First-principles data

TaNb$_5$C$_3$ (space group R3, no. 146), neutral native tantalum interstitial, 36-atom cell, from the pure elements | PET-OMAD-S (machine-learned potential) | defect formation energy: 6.0 eV
LaAuZnAs2 (space group P3m1), (11-20) surface, 8.6 Å film | r²SCAN+SOC | computed band-gap energy: 0.8 eV
TaRu5Al4 (space group P4/mmm) | r²SCAN | density of states N(E) averaged over approximately E$_F$ ± 0.4 eV: 0.508 states/eV per atom
Mg$_4$In$_3$Ga$_2$ (space group C2/m, no. 12), (0 0 1) surface plane, 8.9 Å film | HSE06 | work function φ: 4.3 eV
Ir$_4$MgCd$_2$Si (space group Amm2, no. 38) | r²SCAN | heat of formation: -0.1 eV per atom
PbSnS$_2$ (space group P-1, no. 2), neutral sulfur on the tin site, 32-atom cell, from the pure elements | r²SCAN (remark: doubtful: the cells may differ in a second way, such as a distortion that only some of them made, so their differences needn't come from the stated change) | defect formation energy: 0.9 eV
ilmenite nickel titanate (space group R-3, no. 148), substitutional zirconium impurity at the nickel site, 1 in 8 | HSE06 (remark: not the ground state) | computed widest band gap in the vicinity of the Fermi level: 2.855 eV | computed energy gap between occupied and unoccupied states: 0.368 eV | total magnetization of the cell: 12 μ_B | largest atomic spin magnetic moment: 1.732 μ_B
Pd$_2$Zn$_5$ (space group P4/mbm, no. 127) | r²SCAN | mean atomic volume: 15 Å^3/atom
Ba2TiMoO6 (space group Fm-3m, No. 225) | r²SCAN (remark: doubtful) | density of states N(E) averaged over approximately E$_F$ ± 0.4 eV: 0.411 states/eV per atom
Rh3Co13 (space group P-6m2), Mn substituting for Rh (site 1 of 2), 1 in 9 | PBEsol | substitution energy: 0.3 eV
ordered Mg$_{0.2}$Cd$_{0.8}$Te (space group R3m, no. 160), substitutional arsenic impurity at the tellurium site (site 5 of 5), 1 in 20 | HLE16 | computed widest band gap in the vicinity of the Fermi level: 1.670 eV | computed energy gap between occupied and unoccupied states: 0.000 eV
CdBe$_2$S$_3$ (space group Cc, no. 9) | PET-OMAD-S (machine-learned potential) | heat of formation: -0.9 eV per atom
Sn$_2$NiF$_6$ (space group P-3, no. 147) | HSE06 | net magnetic moment μ: 0.2 μB/atom
AgMnO$_2$ (space group C2/m, no. 12), (0 1 0) surface plane, 8.6 Å film | PBEsol (remark: not the ground state) | computed band-gap energy: 0.0 eV [measured: bulk AgMnO2 (C2/m): band gap = 1.43 eV (powder, indirect optical transition)]
ordered ZnGeP$_{1.5}$Sb$_{0.5}$ (space group C2, no. 5) | LDA | B$_0$: 78 GPa
ordered SnTe$_{0.25}$S$_{1.75}$, neutral missing tin atom (next to 6 S) in a sheet, 36-atom cell | r²SCAN (remark: doubtful) | conduction band minimum below the vacuum level: 5.4 eV
Ti$_3$Co$_5$Al$_2$ (space group P4/mmm, no. 123) | SevenNet-0 (machine-learned potential) | G$_{Hill}$: 55.17 GPa | E$_{Hill}$: 148.5 GPa | elastic modulus C$_{11}$: 215.3 GPa | elastic modulus C$_{12}$: 156.2 GPa | elastic modulus C$_{13}$: 129.0 GPa | elastic modulus C$_{33}$: 193.7 GPa
MnFeCo5 (space group P2/m) | SOGGA (remark: doubtful: it includes the strain energy of another functional's geometry) | heat of formation: 0.0 eV per atom
CoAl5 (space group P-3m1), (10-10) surface, 4.9 Å film | LDA+SOC | work function φ: 4.4 eV
CsRbPdSe$_2$ (space group Imm2, no. 44), (1 0 0) surface plane, 7.6 Å film | rev-vdW-DF2 | computed smallest direct gap: 0.447 eV
Ca5Mg (space group P4/mmm), (110) surface, 8.4 Å film | LDA | density of states N(E) averaged over approximately E$_F$ ± 0.2 eV: 1.211 states/eV per atom
CrN (space group I4/mmm), Co substituting for Cr, 1 in 16 | r²SCAN | unit-cell parameter a: 2.933 Å | cell length c: 4.127 Å | average of the 6 shortest interatomic distances from the doping site: 2.037 Å | ΔV/V (per-atom volumes): -0.823 %
KTlCl2 (space group Fm-3m) | PET-OMat-S (machine-learned potential) | longitudinal sound speed in the polycrystalline material: 2.649 km/s | transverse elastic wave velocity in the polycrystal: 1.341 km/s | θ$_D$ from elastic constants: 145.5 K
SnWO5 (space group C2), In substituting for Sn, 1 in 4 | r²SCAN | total magnetization of the cell: 0.999 μ_B | largest atomic spin magnetic moment: 0.727 μ_B
Be$_4$CoAl (space group F-43m, no. 216), neutral beryllium on the aluminum site, 48-atom cell, from the pure elements | r²SCAN+rVV10 | defect formation energy: 1.1 eV
Rh$_3$NiZn$_4$ (space group P4/mmm, no. 123), substitutional manganese impurity at the nickel site, 1 in 4 | PBEsol | substitution energy: 0.7 eV
β1-Cu3Al (space group Fm-3m), Ru substituting for Al, 1 in 8 | r²SCAN | substitution energy: 2.0 eV
LaIr$_3$Rh$_2$ (space group Cmmm, no. 65) | PBEsol | computed band-gap energy: 0.0 eV
SnGeSi$_4$ (space group P3m1, no. 156), neutral missing germanium atom (next to 1 Ge and 3 Si), 36-atom cell, from the pure elements | BEEF-vdW (remark: doubtful: it includes the strain energy of another functional's geometry) | defect formation energy: 0.0 eV
Pd$_2$Ag$_5$ (space group C2/m, no. 12), neutral missing silver atom (site 3 of 3), 28-atom cell, Ag-rich | PBEsol | defect formation energy: 1.3 eV
MgFe4Rh5 (space group P4/mmm) | HSE03 | computed band-gap energy: 0.0 eV
Ta (space group Im-3m), Ni substituting for Ta, 1 in 32 | HSE06 | substitution energy: 0.2 eV